- rhombohedral DySnPBr [R3m]: rVV10 net magnetic moment 1.1 μB/atom
- HgZn3S2Te2 [P3m1]: PBEsol volume 25 Å³/atom
- TaNbV2O10 [Pm], +1% uniaxial strain along [010]: MACE-MPA-0 (machine-learned potential) volume 14 Å³/atom
- zinc-blende ZnS [F-43m], -3.6% biaxial strain in the (001) plane: PBEsol density 4.340 g/cm³, mean distance to the nearest neighbour 2.299 Å, shortest distance from Zn to its first shell of neighbours 2.299 Å, longest distance from Zn to its first shell of neighbours 2.299 Å, strain normal to the (001) plane 4.274 %; vs experiment: unstrained ZnS (sphalerite, F-43m): density = 4.1 g/cm³
- IrRuCo2 [P4/mmm]: PBEsol (remark: doubtful: it includes the strain energy of another functional's geometry) formation energy 0.1 eV/atom
- tetragonal magnesium silver tin sulfide MgAg$_2$SnS$_4$ [I-4]: HSE06 calculated band gap 1.8 eV
- Cs3HBr2 [P-6m2]: PBE elastic constant C11 13.24 GPa, elastic constant C12 6.85 GPa, elastic constant C13 5.38 GPa, elastic constant C33 25.25 GPa, elastic constant C44 0.27 GPa
- hexagonal AlBNP [P-6m2], +1.5% shear strain between [1-100] and [11-20]: PET-MAD-S 1.6+D3(BJ) (machine-learned potential) lowest optical phonon at the zone centre (negative if imaginary) 47.92 cm⁻¹
- BaSnZr2O6 [I-42m]: PBEsol volume 14 Å³/atom
- TaNbN2 [Pmm2]: MACE-MPA-0 (machine-learned potential) formation energy -1.1 eV/atom
- body-centered cubic Ag: PW91 volume 18 Å³/atom; vs experiment: Ag (Fm-3m): volume = 16.87 Å³/atom (diffraction)
- cubic lead strontium titanium oxide PbSrTi$_2$O$_6$ [Fm-3m]: MACE-MPA-0+D3(BJ) (machine-learned potential) shear modulus (Hill average) 102.7 GPa, Young's modulus (Hill average) 259.4 GPa, elastic constant C11 314.0 GPa, elastic constant C12 116.1 GPa, elastic constant C44 105.3 GPa, Poisson's ratio (Hill average) 0.263
- wurtzite AlSb [P63mc]: LDA calculated smallest direct gap 0.845 eV; vs experiment: AlSb (zincblende, F-43m): smallest direct gap = 2.22 eV (298 K, electroreflectance)
- monoclinic ZrSnS$_2$Se$_2$ [C2]: GW (G₀W₀@PBE) calculated smallest direct gap 2.188 eV
- WSeTe, isolated sheet, -1.2% biaxial strain in its plane: PBEsol mean distance to the nearest neighbour 2.582 Å, height between the outermost atoms 3.722 Å, shortest distance from Se to its first shell of neighbours 2.516 Å, longest distance from Se to its first shell of neighbours 2.531 Å
- cubic ReO$_3$, +1.5% biaxial strain in the (110) plane, other dimensions held: PBEsol mean distance to the nearest neighbour 1.901 Å, shortest distance from O to its first shell of neighbours 1.898 Å, longest distance from O to its first shell of neighbours 1.912 Å
- zinc-blende CuCl [F-43m], +2% uniaxial strain along [001], other dimensions held: RPBE energy relative to the unstrained cell 0.759 meV/atom, uniaxial stress, positive in tension 0.888 GPa
- orthorhombic gallium aluminum antimonide GaAl$_2$Sb$_3$ [Imm2]: AM05 mean electron effective mass 0.15 m_e
- orthorhombic GaAlSbBi [Pmm2]: PBE lattice constant a 4.484 Å, lattice constant b 4.487 Å, lattice constant c 6.315 Å, density 5.587 g/cm³, mean distance to the nearest neighbour 2.729 Å
- GaAl2 [I4/mmm]: PBEsol lattice constant a 2.895 Å, lattice constant c 11.91 Å, density 4.113 g/cm³, mean distance to the nearest neighbour 2.839 Å
- SnZrSi2O8 [I-4m2], on the lattice of SnGeSi2O8: PBEsol mean distance to the nearest neighbour 1.677 Å, mean distance from the Zr site to its 4 nearest neighbours 2.011 Å
- K2AuSbCl6 [Fm-3m]: PBE mean electron effective mass 0.28 m_e
- Ta6AgAl [Pm-3], -0.75% biaxial strain in the (001) plane: PET-OMat-S (machine-learned potential) volume 18 Å³/atom
- rhombohedral ordered Ge$_{0.75}$Si$_{0.25}$ [R3m], +1.2% biaxial strain in the (11-20) plane: PBE (remark: without LO-TO splitting) highest zone-center phonon frequency 374 cm-1